DFT results

ScSiCN in P63mc; HSE06; calculated band gap 2.74 eV
CuAu-ordered CuGaSe2; HSE06; calculated band gap 0.95 eV [experiment: CuGaSe2 (chalcopyrite, I-42d): band gap = 1.65 eV]
FrAcPo2 in R-3m; HSE06; calculated band gap 2.22 eV
CaY2Po4 in P2/m; r2SCAN+rVV10; calculated band gap 0.67 eV
Sr3YFeN4 in P21/m; r2SCAN; calculated band gap 0.09 eV
AuCAs in P2/m; r2SCAN+rVV10; calculated band gap 0.00 eV
Nb2Mn4Ga3C3 in Cmcm; r2SCAN; calculated band gap 0.00 eV
BaB2C2 in I4/mcm; r2SCAN; calculated band gap 0.13 eV
LiMn4C3 in P4/mmm; r2SCAN; calculated band gap 0.00 eV
Mg2HgO3 in R-3m; r2SCAN+rVV10; calculated band gap 2.09 eV
Ca2Ag(PO4)2 in P-1; HSE06; calculated band gap 2.15 eV
Mn2SnSiO6 in P21/c; r2SCAN+U+rVV10; calculated band gap 2.04 eV
CuF3 in R-3; r2SCAN+rVV10; calculated band gap 1.76 eV
PtS in R-3m; r2SCAN+rVV10; calculated band gap 0.00 eV [experiment: PtS (P42/mmc): optical gap = 0.8 eV (300 K, direct)]
CoGa2VTe6 in P63/mmc; r2SCAN+rVV10; calculated band gap 0.00 eV
MnFe2TcO6 in R3; r2SCAN+U; calculated band gap 1.55 eV
GeTc2O6 in P42/mnm; r2SCANh; calculated band gap 2.23 eV
LaScC2 in I-4; r2SCAN+rVV10; calculated band gap 0.00 eV
Li2NbF6 in P-31m; HSE06; calculated band gap 2.12 eV
K2TiO2S in Cmcm; HSE06; calculated band gap 3.74 eV
CsCuHfS3 in Cmcm; an optimally tuned hybrid with spin-orbit coupling; calculated band gap 2.06 eV [experiment: band gap = 1.7 eV (powder, diffuse reflectance)]
SrCaS2 in R-3m; HSE06; calculated band gap 3.41 eV
GeS2 in Fd-3m; r2SCAN; calculated band gap 0.59 eV [experiment: GeS2 (phase not stated): band gap = 3.4 eV]
HgAs2 in P41212; HSE06; calculated band gap 0.68 eV
Th2IrS in I41/amd; r2SCAN; calculated band gap 0.00 eV
SbTe5 in P2/m; optB86b-vdW; calculated band gap 0.00 eV
Au5SbS4 in P-1; r2SCAN+rVV10; calculated band gap 0.64 eV
Cu3VO6 in P21/c; r2SCAN; calculated band gap 0.76 eV
RbCeHgO3 in Amm2; r2SCAN; calculated band gap 0.00 eV
spinel Zr3N4; HSE06; calculated band gap 1.59 eV [experiment: Zr3N4 (cubic Th3P4 type, I-43d): band gap = 1.6 eV (direct; spectroscopy combined with theory, soft X-ray spectroscopy)]
LiAg2VO4 in P21/c; r2SCAN; calculated band gap 1.75 eV
Al2O3 in Pna21; DD-r2SCANH; calculated band gap 9.08 eV [experiment: Al2O3 (R-3c): band gap = 8.8 eV]